Formula  Space group  Case  lab value  Theory  Remark  Electron affinity [eV]
β-Si3N4  P63/m  (0001) surface, 5.9 Å film  Si3N4 (amorphous): electron affinity 2.1 eV  RPBE  -  3.75
KAgSb2S4  C2  (100) surface, film 6.8 angstroms in thickness  -  GGA-PBEsol  -  3.28
Si2CGe  P3m1  (11-20) surface, film 3.5 angstroms in thickness  -  PBEsol+D3(BJ)  -  4.50
Sc3In2N5  Immm  (010) surface, film 6.8 angstroms in thickness  -  GGA-PBEsol  -  2.83
4H-Ge  -  (0001) surface, 6.6-Å-thick slab passivated with hydrogen  -  GGA-PBE  -  4.10
rock-salt BaS  Fm-3m  (110) surface, 11.2 Å film  BaS (cubic, Fm-3m): electron affinity 0.84 eV (800 K)  GGA-PBE  -  1.86
Pb2SnS2Te  P3m1  (11-20) surface, film 8.7 angstroms in thickness  -  GGA-PBEsol  -  3.43
TiSSe  P6_3mc  atomically thin sheet, thickness of 2 layers  -  LDA  doubtful  6.13
GaAl4Sb5  R3m  (11-20) surface, film 4.4 angstroms in thickness  -  GGA-PBE  -  3.70
Cd2SSe  P63mc  (10-10) surface, 3.7 Å film  -  HSE06@PBE  -  3.72
WS2  P6_3/mmc  atomically thin sheet, thickness of 4 layers  WS2 (R3m): electron affinity 3.62 eV (film, 1 layer, inverse photoemission with UPS)  rev-vdW-DF2  -  4.19
Pb2TeS  R-3m  (11-20) surface, film 8.7 angstroms in thickness  -  GGA-PBE  -  3.57